Simulation summary

With PBEsol, we obtain for NiCdO4 (No. 74) (3 GPa) an a-axis length of 5.148 Å, a cell parameter along the b axis of 6.489 Å, a c-axis length of 9.624 Å, a mass density of 4.857 g/cm^3, an avg. NN distance r_NN of 1.738 Å and a smallest first-neighbour distance of nickel of 1.832 Å.

Calculations on La2MoSbTe2 (No. 115) with PBE yield an electronic density of states near the Fermi level (within about 0.2 eV) of 0.991 states/eV per atom.

With PBE+U, we obtain for ErGdV2Mn2 (No. 12) a ΔE_f of 0.15 eV/atom.

With AM05, we obtain for NbW (R-3m) (remark: doubtful: it includes the strain energy of another functional's geometry) a total energy with respect to the Cmmm-ordered phase of 2.050 meV per atom.

With MACE-MPA-0 (machine-learned potential), we obtain for a two-dimensional structure of HAlO2 (in-plane uniaxial ε = +2.4%, ⊥ shortest lattice translation) an elastic strain energy of 3.154 meV per atom and a 2D uniaxial stress σ (positive in tension) of 3.049 N/m.

With GFN1-xTB (tight binding), we obtain for GeCSi10 (No. 8) (+1.12% [010]/[001] shear strain) a lowest zone-centre optic mode frequency (negative when imaginary) of 40.33 cm^-1.

With PBEsol, we obtain for NbP (No. 109) (uniaxially strained by -1% along [001]) an elastic strain energy of 1.230 meV per atom and a uniaxial stress (+ tensile, − compressive) of -2.436 GPa.

Calculations on B4N3Sb (No. 38) with r²SCAN (remark: doubtful: it includes the strain energy of another functional's geometry) yield a ΔE_f of -0.07 eV/atom.

Calculations on ordered Ga0.5Al0.5P (No. 160) (+3.6% equibiaxial strain in (0001)) with r²SCAN+D4 yield an average volume per atom of 21.3 Å³ per atom.

With PET-OMat-S (machine-learned potential), we obtain for HfZrTaN3 (No. 156) a lowest zone-centre optic mode frequency (negative when imaginary) of 99.11 cm^-1.

Calculations on bcc Fe (2 GPa) with EAM (force field) yield an average volume per atom of 11.6 Å³ per atom. In the lab, Fe (Im-3m) at ambient pressure shows a volume of 11.84 Å³/atom (diffraction).

With r²SCAN, we obtain for W4S5Se3 (Pm) (+0.5% biaxial strain in the (001) plane) a computed minimum direct band gap of 1.234 eV.